| compound | space group | system | expt. | method | remark | result |
|---|---|---|---|---|---|---|
| Pt3PdSi4 | Pm | - | - | DFT-PBE | doubtful: it includes the strain energy of another functional's geometry | enthalpy of formation -0.62 eV per atom |
| Li2Sn | Fm-3m | - | - | DFT-PBEsol | - | DOS within ~0.2 eV of EF 0.638 states/eV per atom; average Fermi velocity 6.599 10⁵ m/s |
| SnPt2S2Te3Se | - | ultrathin sheet, +2.4% uniaxial strain along the shortest lattice vector | - | DFT-r2SCAN | doubtful | CBM depth below vacuum 4.18 eV |
| CoCu3 | Cmme | - | - | WC | - | magnetic moment per atom 0.41 μB/atom |
| potassium | Im-3m | - | volume = 72.23 Å³/atom (78 K, diffraction) | r2SCAN+D3(BJ)+SOC | - | volume 74.0 Å3/atom |
| ZrSe | P63/mmc | - | - | DFT-PBEsol | without LO-TO splitting | maximum zone-center phonon frequency (no LO-TO splitting) 229 1/cm |
| W2TeSe3 | - | ultrathin sheet | - | DFT-PBEsol | doubtful | ionization energy 5.22 eV |
| LuSBr | - | ultrathin sheet | - | DFT (LDA) | - | ionization energy 6.89 eV |
| CaHfLi2Sn4 | P4/mmm | - | - | PET-OMAD-S (machine-learned potential) | without LO-TO splitting | maximum zone-center phonon frequency (no LO-TO splitting) 331 1/cm |
| Pb3ZrTi2O9 | P4/mmm | - | - | MACE-MPA-0+D3(BJ) (machine-learned potential) | - | volume 13.1 Å3/atom |
| NbBi2O6 | Pbca | at 5 GPa | - | DFT-r2SCAN | - | DOS within ~0.4 eV of EF 0.380 states/eV per atom |
| gallium(II) sulfide | - | ultrathin sheet | - | PET-OMat-S (machine-learned potential) | - | average in-plane Young's modulus of the sheet 68.92 N/m |
| NiAl2 | Fm-3m | - | - | PET-OMat-S (machine-learned potential) | without LO-TO splitting | maximum zone-center phonon frequency (no LO-TO splitting) 298 1/cm |
| Nb2Mo2S5Se3 | P3m1 | - | - | GFN1-xTB (tight binding) | doubtful: it relaxed to a cell whose proportions differ from the given one's by over 8% | DOS within ~0.4 eV of EF 0.522 states/eV per atom |
| Sn3SiGe4 | P3m1 | +1% uniaxial strain along [0001] | - | DFT-PBE | - | volume 28.0 Å3/atom |
| PtMoS4 | - | sheet | - | DFT-PBE | - | DOS within ~0.2 eV of EF 0.785 states/eV per atom |
| graphite (C) | P63/mmc | - | density = 3.52 g/cm³ (hexagonal diamond (lonsdaleite, 2H), theoretical density from lattice constants), a = 2.461, c = 6.703 Å (graphite) | rVV10 | - | density 2.239 g cm⁻³; mean nearest-neighbour (NN) spacing 1.426 Å; cell length a 2.470 Å; lattice parameter c 6.743 Å; min. NN distance for C 1.426 Å |
| AgCrSeTe | R3m | -1.5% (0001) biaxial strain | - | DFT-PBE | - | magnetic moment per atom 0.75 μB/atom |
| SnGeO4 | Pmn21 | +2% uniaxial strain parallel to [100] | - | PET-OMAD-S (machine-learned potential) | - | total energy per atom referenced to zero strain 3.988 meV per atom; applied uniaxial stress (σ > 0 for tension) 5.885 GPa |
| Ca5As3H | P63/mcm | +2% (0001) biaxial strain | - | GLLB-SC | - | computed band gap 1.39 eV |
| Zn2SSe | P3m1 | - | - | PBEsol+D3 | - | computed band gap 1.72 eV |
| CuZnSn4O10 | Amm2 | - | - | DFT-r2SCAN | - | magnetic moment per atom 0.06 μB/atom |
| Gd2Fe15Pt2B3 | R-3m | - | - | PBE+U | - | enthalpy of formation -0.14 eV per atom |
| PtSSe | Cm | Cm order | - | PBE+D3(BJ) | - | enthalpy of formation -0.42 eV per atom |